Computed values

Formula  Space group  Case  Theory  Remark  Result  measured
ordered In<sub>0.5</sub>Ga<sub>0.5</sub>S  P6<sub>3</sub>mc, #186  nanosheet, 1L  HSE06+D3(BJ)  -  computed smallest direct gap 3.044 eV  -
CdIn<sub>2</sub>O<sub>4</sub>  I4<sub>1</sub>/amd, #141  point defect N<sub>O</sub>, 1 in every 16 substituted  GGA-PBEsol  doubtful  substitution energy E<sub>sub</sub> 4.84 eV  -
BiInSe<sub>2</sub>Te  R3m, #160  -  PET-OMAD-S+D3(BJ) (machine-learned potential)  -  mean atomic volume 26.4 Å3/atom  -
MnZnOS  P3m1  (11-20) surface, 3.6 Å film  GGA-PBE  -  net spin moment 1.25 μB per atom  -
Ba<sub>2</sub>CaMoO<sub>6</sub>  Fm-3m, #225  -  PET-OMAD-S (machine-learned potential)  -  mean atomic volume 14.5 Å3/atom  volume 14.71 Å³/atom (diffraction)
RuCoSi<sub>2</sub>  P2<sub>1</sub>, #4  (100) face, 9.2 Å slab  GGA-PBE  -  DOS near E<sub>F</sub> (about ±0.2 eV) 0.504 states/eV per atom; largest local magnetic moment (spin contribution) 0.000 μ_B  -
HfPdSi  Pnma, #62  (010) face, 7.7 Å slab  r²SCAN+rVV10  -  workfunction 4.48 eV  -
SnGe3  Pmn21  (100) surface, 4.2 Å film, hydrogen-capped  GGA-PBE  -  centre-to-centre vertical distance between the film's highest and lowest atoms other than hydrogen 2.132 Å; smallest separation between two non-hydrogen atoms 2.455 Å  -
wurtzite AlN  P6<sub>3</sub>mc, #186  neutral point defect Vac<sub>N</sub>, calculated in a cell of 36 atoms  GGA-PBE  -  net spin magnetisation per cell 1 μ_B; largest local magnetic moment (spin contribution) 0.268 μ_B  -
ordered Sr<sub>0.5</sub>Ca<sub>2.5</sub>NbO<sub>4</sub>  I4/mmm, #139  -  SevenNet-l3i5 (machine-learned potential)  -  mean atomic volume 13.6 Å3/atom  -
WSSe  P3m1, #156  nanosheet, 4 monolayers  HSE03  doubtful: the gap is so narrow that the bands may be crossed or inverted  computed E<sub>g</sub> 0.10 eV  WSSe (P3m1): optical gap 1.89 eV (film, 1 layer, 4 K, reflectance contrast and photoluminescence)
B31 MnP  -  (001) face, 5.9 Å slab  LDA  -  net spin moment 1.11 μB per atom  -
ordered Sr<sub>0.5</sub>Ca<sub>0.5</sub>Br<sub>2</sub>  R-3m, #166  (11-20) face, 10.4 Å slab  RPBE  -  computed E<sub>g</sub> 3.87 eV  -
Zr<sub>3</sub>CN<sub>2</sub>  P-3m1, #164  point defect O<sub>N</sub>, 1 in every 8 substituted  GGA-PBEsol  -  DOS near E<sub>F</sub> (about ±0.4 eV) 0.306 states/eV per atom  -
Hf3Zr3N4O6  Cm  Si substituting for N (site 4 of 4), 1 in 8  r²SCAN+D3(BJ)-ATM  doubtful: the cell isn't fully relaxed  net spin magnetisation per cell 1 μ_B; largest local magnetic moment (spin contribution) 0.072 μ_B  -
Ni<sub>6</sub>CuIn<sub>5</sub>  Pmm2, #25  -  rSCAN  -  DOS near E<sub>F</sub> (about ±0.4 eV) 0.485 states/eV per atom  -